Simulation summary

[rev-vdW-DF2] Sc2Ge2Te5 in P-3m1, No. 164, -0.75% biaxial strain in the (0001) plane: cell volume per atom = 28.3 Å³/atom
[PBEsol] InGa3O6 in R3, No. 146: cell volume per atom = 10.4 Å³/atom
[LDA] ZrNbC2 in R-3m, No. 166: cell volume per atom = 11.7 Å³/atom
[PBEsol] InAlP2 in P-4m2, No. 115: cell volume per atom = 22.7 Å³/atom
[PET-OMat-S (machine-learned potential)] MgZnAsCl in P3m1: cell volume per atom = 27.1 Å³/atom
[MACE-MPA-0 (machine-learned potential)] Pb2SnZr3O9 in P-3m1, No. 164: cell volume per atom = 15.0 Å³/atom
[MACE-MPA-0 (machine-learned potential)] InGaN2 in P3m1, No. 156: cell volume per atom = 13.8 Å³/atom
[rev-vdW-DF2] InGaSe2 in I4cm, No. 108: cell volume per atom = 25.9 Å³/atom
[Tersoff (force field)] SiO2 in Cc, No. 9, -4.5% uniaxial strain along [100]: cell volume per atom = 15.6 Å³/atom; vs lab value: unstrained SiO2 (Cc): volume 14.74 Å³/atom (diffraction)
[r2SCAN] ThAl in Cmcm, +2.4% uniaxial strain along [100]: cell volume per atom = 27.2 Å³/atom
[optB88-vdW] BiGaN2 in R-3m, No. 166: cell volume per atom = 13.8 Å³/atom
[SCAN] HfMoN2 in P-6m2, No. 187: cell volume per atom = 10.8 Å³/atom